Calculated properties

PBE gives Ag in R-3m, #166 a cell volume per atom of 17.8 Å3/atom. Experimentally, Ag (Fm-3m) has a volume of 17.05 Å³/atom (293 K, diffraction). PBE+D3(BJ) gives WSeS in P-6m2, #187 a cell volume per atom of 18.6 Å3/atom.